P2O3 in R3m by BEEF-vdW -> cell volume per atom 18 Å³ per atom; vs observed: P2O3 (P21/m): volume 16.60 Å³/atom (diffraction)